First-principles data

According to a test of r2SCAN's magnetic order (no splitting calculated), SrMn2ScAsO3 in I4mm (remark: not an altermagnet) has a mean AM spin splitting at the HSE06 level of 0.000 eV.
According to r2SCAN, MnS4Sc2 (103) in Imma has a surface energy σ of 0.65 J/m^2.
According to r2SCAN, BiGe2La4OSr in I4/mcm has a mean atomic volume of 29.7 Å3/atom.
At the HSE06 level, manganese(II) orthosilicate (Mn2SiO4) in R-3 shows a calculated electronic band gap of 4.02 eV.
At the r2SCAN+rVV10 level, AlBiPtSe4 in C2/m shows a density ρ of 6.79 g/cc, a signed distance to the hull of all other phases (positive above) of 53 meV atom⁻¹ and a cohesive energy of the solid of 3.91 eV/atom.
According to HSE06, MnO6Sr2W in P2_1/c has a max. atomic moment of 4.22 Bohr magnetons, a magnetization of 0.00 T and an energy by which FM order is favored over the best competing order of -9 meV per magnetic atom. In experiments on it, the ordered moment is 4.54 μB (for Mn, 2.4 K, neutron powder diffraction).
At the QSGW with the vertex level, F2O3Si2 in P321 shows a bandgap Eg (QSGW + vertex) of 11.69 eV and a minimum direct band gap from QSGW with vertex corrections of 11.89 eV.
At the r2SCAN level, MoP in P-6m2 shows a formation enthalpy of -0.71 eV/atom.
At the r2SCAN level, Ga2S7V4 in C2/m shows a mean atomic volume of 18.4 Å3/atom.
According to r2SCAN+rVV10, rutile-type iridium dioxide has a density ρ of 11.78 g/cc, a cohesive energy of the solid of 5.42 eV/atom and a N(EF) of 0.462 per eV per atom. In the lab, it shows a density of 11.7 g/cm³ (tetragonal, 298 K) and a cohesive energy of 4.6736 eV per atom (tetragonal, 0 K).
According to r2SCAN, Ni2ScSi2 in I4/mmm (temperature: 300) (remark: without scattering by electrons; metallic, and in good metals electrons carry most of the heat; the lattice part leaves out scattering by electrons, so may be too high) has a largest principal value of the r2SCAN BTE lattice thermal conductivity tensor at room temperature of 15.32 W/(m·K), a κL (avg., isotopically pure, 300 K, r2SCAN-BTE) of 15.21 W/(m·K), a phononic thermal conductivity κph parallel to the crystallographic a axis at room temperature from the BTE at the r2SCAN level of 14.03 W/(m·K), a phonon thermal conductivity along b at room temperature from r²SCAN Boltzmann transport calculations of 14.03 W/(m·K) and a lattice thermal conductivity along the c axis at room temperature (BTE, r2SCAN) of 15.32 W/(m·K).
At the r2SCAN level, Be3Mo4N8Zn in Pm shows a net spin moment of 0.00 μB per atom.
At the r2SCAN level, Ga4Si in I4_1/a shows a formation enthalpy of 0.23 eV/atom.
According to r2SCAN+U, Cu8Fe2O7 in C2 has a net spin moment of 0.00 μB per atom.
According to r2SCAN+U, Cr2LiNbO8V in Cc (remark: not an altermagnet, but too close in energy to one to be ranked) has a spin polarisation of the current along its most favourable direction of 0.00 %, a maximum altermagnetic spin splitting of 0.00 eV and an average altermagnetic (AM) splitting of opposite-spin bands of 0.000 eV.
At the r2SCAN level, Co2H12Mg3 in P-4m2 shows a bulk modulus B of 62 GPa.
According to r2SCAN+rVV10, Y2Rh3AuHg2 in Pmmm has a density ρ of 12.45 g/cc, a signed distance to the hull of all other phases (positive above) of -10 meV atom⁻¹, a cohesive energy of the solid of 4.54 eV/atom and a N(EF) of 0.19 per eV per atom.
According to r2SCAN+U+rVV10, Cl5Cs3Ni in I4/mcm has a mean atomic volume of 33.2 Å3/atom.
According to r2SCAN+rVV10, K2O2STi in Cmcm has a rigidity modulus of 26.5 GPa and an elastic modulus of 66.2 GPa.
According to r2SCAN+U, Co2MnO3 in Cmc21 has a net spin moment of 0.00 μB per atom.
At the r2SCAN level, As7CsNi4 in R-3 shows a formation enthalpy of -0.28 eV/atom.
According to r2SCAN+U, GaRhZrO5 in Pbam has a net spin moment of 0.00 μB per atom.
According to r2SCAN, BaPtS3 in Pnma has a rigidity modulus of 30 GPa and an elastic modulus of 77 GPa.
At the r2SCAN+U level, Ni3HfO5 in P21/c shows a mean atomic volume of 10.4 Å3/atom.